crystal & symmetry & case & functional & remark & highest Γ-point phonon frequency [cm^-1] & lab value \\
\hline
rutile-type ZrO2 & P42/mnm & - & CHGNet 0.3.0 (machine-learned potential) & without LO-TO splitting & 729 & ZrO2 (monoclinic, P21/c): highest zone-centre phonon = 757 cm⁻¹ (highest Raman-active mode, Raman spectroscopy) \\
CoSe & P63/mmc & -1.2% uniaxial strain along [0001] & r²SCAN & without LO-TO splitting & 234 & - \\
Ga2NP & P3m1, trigonal & - & MACE-MPA-0 (machine-learned potential) & without LO-TO splitting & 383 & - \\
HfMoO5 & C2/m & - & r²SCAN & without LO-TO splitting & 978 & - \\
ordered BaAgP0.5As0.5 & P-6m2, hexagonal & - & SevenNet-0 (machine-learned potential) & without LO-TO splitting & 166 & - \\
magnesium lead selenide MgPbSe2 & R3m, rhombohedral & - & MACE-MPA-0 (machine-learned potential) & without LO-TO splitting & 245 & - \\
Cd4SSeTe2 & Pm & - & PET-OMAD-S (machine-learned potential) & without LO-TO splitting & 259 & - \\
rock-salt HfN & Fm-3m, cubic & - & LDA & without LO-TO splitting & 516 & - \\
HgCdSe2 & P3m1 & - & PET-MAD-S 1.6 (machine-learned potential) & without LO-TO splitting & 180 & - \\
intermetallic Ti3Bi & P63/mmc, hexagonal & - & SevenNet-l3i5 (machine-learned potential) & without LO-TO splitting & 222 & - \\
magnesium hafnium niobium oxide Mg2HfNbO6 & P4/mmm, tetragonal & - & PBEsol & without LO-TO splitting & 812 & - \\
lead zinc selenide PbZnSe2 & R-3m, rhombohedral & -2.4% biaxial strain in the (0001) plane & revPBE+D3(BJ) & without LO-TO splitting & 173 & - \\
TiNbRu2 & Fm-3m & - & PET-MAD-S 1.6 (machine-learned potential) & without LO-TO splitting & 247 & - \\
C11b Cr2Al & - & - & LDA & without LO-TO splitting & 403 & - \\
ZrOSe & F-43m, cubic & - & PBE & without LO-TO splitting & 260 & - \\
AgFeOSe & R3m, rhombohedral & - & PET-OMat-S (machine-learned potential) & without LO-TO splitting & 281 & - \\
Y2GeSiO7 & Cm, monoclinic & - & SevenNet-l3i5 (machine-learned potential) & without LO-TO splitting & 981 & - \\
ordered Cd0.5Zn0.5Sc2O4 & F-43m, cubic & - & PBEsol & without LO-TO splitting & 648 & - \\
ordered CoBr1.5I0.5 & P-6m2, hexagonal & - & SevenNet-0 (machine-learned potential) & without LO-TO splitting & 186 & - \\
ordered Sn0.5Ge0.25Si0.25O2 & Cmmm, orthorhombic & +2.4% uniaxial strain along [001], other dimensions held & PBEsol & without LO-TO splitting & 775 & - \\
Ca2TiSiO6 & P4/mmm, tetragonal & - & rigid-ion Morse (force field) & without LO-TO splitting & 862 & - \\
tantalum selenide TaSe2 & - & two-dimensional crystal & PBE & without LO-TO splitting & 252 & - \\
wurtzite MgO & P63mc, hexagonal & -2.4% uniaxial strain along [1-100], other dimensions held & rigid-ion Morse (force field) & without LO-TO splitting & 630 & unstrained MgO (rocksalt, Fm-3m): highest zone-centre phonon = 396 cm⁻¹ (single crystal, 300 K, infrared spectroscopic ellipsometry) \\
intermetallic WNi & P4/mmm, tetragonal & -0.8% biaxial strain in the (001) plane & PBEsol & without LO-TO splitting & 233 & - \\
molybdenum telluride MoTe2 & - & two-dimensional crystal, +4.8% uniaxial strain along a shortest lattice vector, other dimensions held & PBEsol & without LO-TO splitting & 292 & - \\
1T-PtSe2 & P-3m1, trigonal & -1% uniaxial strain along [1-100] & optB88-vdW & doubtful: it relaxed to a cell whose proportions differ from the given one's by over 8%; without LO-TO splitting & 217 & - \\
intermetallic KAg4In6 & P-6m2, hexagonal & - & LDA & without LO-TO splitting & 168 & - \\
hcp Cd & P63/mmc, hexagonal & +1.5% uniaxial strain along [11-20] & PET-MAD-S 1.6 (machine-learned potential) & without LO-TO splitting & 92 & - \\
ordered Ge2.5Si0.5N4 & R-3m, rhombohedral & - & PET-MAD-S 1.6+D3(BJ) (machine-learned potential) & without LO-TO splitting & 886 & - \\
ordered In0.5Ga0.5Se0.5Te0.5 & R3m, rhombohedral & -1.5% biaxial strain in the (0001) plane & PBE+D3(BJ) & without LO-TO splitting & 256 & - \\
MnCo2Pt3Ni2 & P4mm & - & MACE-MPA-0 (machine-learned potential) & without LO-TO splitting & 223 & - \\
intermetallic NbRu2Pt & Fm-3m, cubic & - & PBEsol & without LO-TO splitting & 149 & - \\